barium zirconium telluride (BaZrTe3) in P63/mmc / PBEsol / average DOS within approximately ±0.2 eV of the Fermi level: 0.404 states/eV per atom
MoS2, sheet, +1% biaxial strain in its plane / REBO (force field) (remark: without LO-TO splitting) / top zone-centre optical mode: 500 1/cm
beta-Sn-type InSb, (001) biaxial strain, ε_∥ = +1.6%, ε_⊥ = 0 / PBEsol / mean distance to the closest neighbouring atom: 3.055 Å / minimum distance from In to its nearest neighbors: 3.055 Å / longest center-to-vertex distance in the In coordination polyhedron: 3.163 Å
intermetallic Al3Ni2 in R-3m, +1% uniaxial strain parallel to [0001] / PBE / lattice parameter along the a axis: 2.765 Å / cell length c: 31.26 Å / crystal density: 4.774 g/cm^3 / mean distance to the closest neighbouring atom: 2.506 Å / minimum distance from Al to its nearest neighbors: 2.441 Å / longest center-to-vertex distance in the Al coordination polyhedron: 2.860 Å; vs experiment: unstrained Al3Ni2 (P-3m1): density 4.9 g/cm³
copper bismuth sulfide (CuBiS2) in P4/mmm / PET-OMat-S (machine-learned potential) / V/N: 21 Å³/atom; vs experiment: CuBiS2 (Pnma): volume 21.85 Å³/atom (diffraction)
intermetallic Fe7Ni in C2/m / PET-OMat-S (machine-learned potential) (remark: without LO-TO splitting) / top zone-centre optical mode: 304 1/cm
VAgSi2O6 in C2/c / PBE+U / net spin moment: 0.2 μ_B/atom
MgVAsO6 in Cm / vdW-DF / V/N: 13 Å³/atom
intermetallic CoPt4Ni3 in P4mm / r2SCAN (remark: doubtful: it includes the strain energy of another functional's geometry) / E_form: -0.1 eV atom⁻¹
SrCu2B2O6 in I4/mcm / PBEsol+D3(BJ) (remark: not the ground state; doubtful: it includes the strain energy of another functional's geometry) / E_form: -1.9 eV atom⁻¹
potassium beryllium antimonide (KBeSb) in P63/mmc / LAK / E_form: -0.3 eV atom⁻¹
platinum palladium nickel silicide (PtPdNi2Si4) in Pm, biaxially strained by -2% in the (100) plane / SCAN / calculated bandgap: 0.0 eV
β-Si3N4 in P63/m, -0.8% biaxial strain in the (10-10) plane / PBEsol / V/N: 10 Å³/atom; vs experiment: unstrained Si3N4 (P63/m): volume 10.40 Å³/atom (295 K, diffraction)
ordered Cd0.25Zn0.75S in P3m1, (0001) biaxial strain, ε_∥ = +3%, ε_⊥ = 0 / PBE0@PBE / calculated lowest direct bandgap: 3.208 eV; vs experiment: Cd0.25Zn0.75S (alloy, P63mc): band gap 3.2 eV (film, optical absorption)
tungsten sulfide (WS2), free-standing 2D crystal / PBE+D3(BJ) / electron affinity: 3.8 eV
cesium platinum carbide (Cs2PtC2) in P-3m1 / PBE / V/N: 30 Å³/atom; vs experiment: volume 28.71 Å³/atom (diffraction)
β-InSe / B3LYP / calculated bandgap: 1.4 eV; vs experiment: band gap 1.27 eV (300 K, optical absorption)
Sr2NbSnO6 in P4/mmm / PBEsol / average DOS within approximately ±0.2 eV of the Fermi level: 0.323 states/eV per atom / Voigt–Reuss–Hill shear modulus: 81.93 GPa / VRH-averaged elastic modulus E: 201.6 GPa / elastic stiffness constant C11: 278.9 GPa / elastic stiffness constant C12: 33.89 GPa / elastic stiffness constant C13: 54.59 GPa
CdSnO2 in P21/m, at 12 GPa / HSE06@PBE / calculated bandgap: 0.5 eV
SiO2 in Pna21, +1.2% uniaxial strain along [010] / PBEsol / longest center-to-vertex distance in the O coordination polyhedron: 1.621 Å / average transverse strain: 0.049 %
ordered Sn0.5Si0.5Se2 in P-3m1 / PBE / V/N: 46 Å³/atom
La4TeS3O4 in Cm, biaxially strained by -0.5% in the (100) plane / PBE / longest center-to-vertex distance in the S coordination polyhedron: 2.435 Å / ε_zz (z normal to the (100) plane): 0.390 %
Ga5P2As2Sb in Cm / LDA / hole conductivity effective mass (directional harmonic mean): 0.085 m₀
intermetallic Cu5NiSn2 in Amm2, biaxially strained by -3% in the (010) plane / PBEsol / V/N: 13 Å³/atom
yttrium aluminum oxide (YAl3O6) in R3 / r2SCAN / V/N: 10 Å³/atom
MoSeTe in P63mc, biaxially strained by -0.5% in the (0001) plane / B3PW91 / calculated lowest direct bandgap: 2.308 eV
Bi3AsO7 in P-1 / PBE / V/N: 15 Å³/atom
ordered Sn0.125Ge0.125Si0.75 in P-42m, +2.25% uniaxial strain parallel to [110] / PET-OMat-S (machine-learned potential) / frequency of the lowest Γ-point optical mode (negative values denote imaginary frequencies): 83.22 1/cm
TiHf2S5Se, free-standing 2D crystal, lattice parameters set to Hf2ZrS5Se values / PBE / electron affinity: 5.5 eV
NbSi6C7 in R3m, biaxially strained by -1% in the (0001) plane / PBE / V/N: 11 Å³/atom
ordered Hg0.5Zn0.5Se in P3m1 / RPBE (remark: without LO-TO splitting) / top zone-centre optical mode: 182 1/cm
GeSi2N4 in P21/m, +2% uniaxial strain parallel to [010] / GFN1-xTB (tight binding) / V/N: 12 Å³/atom